Computed values

DFT (r2SCAN) run on CdO (space group P63mc) finished: volume = 16.3 Å³ per atom [experimental value: CdO (Fm-3m): volume 12.95 Å³/atom (diffraction)]
SOGGA11 run on Ti3S3Se2Te (space group R3), pressure: 1.5 GPa finished: density of states within about 0.2 eV of the Fermi energy = 0.318 states/eV per atom
MACE-MPA-0 (machine-learned potential) run on SrCuGe3 (space group I4mm) finished: lowest Γ-point phonon frequency excluding acoustic modes (imaginary reported as negative) = 73.35 cm^-1
HISS+SOC run on Y3BiS4Se2 (space group Pm) (remark: doubtful: it includes the strain energy of another functional's geometry) finished: Bi2S2Se–Y2S2Se mixing energy (R-3m endmembers as reference) = -4.864 meV atom⁻¹
hybrid DFT (HSE06) run on KInO2 (space group R3m) finished: ΔH_f = -1.60 eV per atom
TM run on CuAu-I-type MnPd finished: net spin moment = 0.00 μB per atom
DFT (r2SCAN) run on KTaO2 (space group P6_3/mmc) finished: lowest Γ-point phonon frequency excluding acoustic modes (imaginary reported as negative) = 54.27 cm^-1, average ε_∞ = 7.257, directionally averaged long-wavelength refractive index = 2.694
HSEsol+SOC run on HfNbV2C4 (space group P2/m) finished: calculated band gap = 0.00 eV